Simulation summary

compound	case	method	RPBE equilibrium volume [A^3/atom]	formation energy computed using the RPBE functional [eV per atom]	experiment
γ-silicon nitride	compare: structure	RPBE	8.57	-0.717	formation enthalpy -776 kJ/mol (powder, oxide melt drop solution calorimetry); Si3N4 (P63/m): volume 10.42 Å³/atom (diffraction)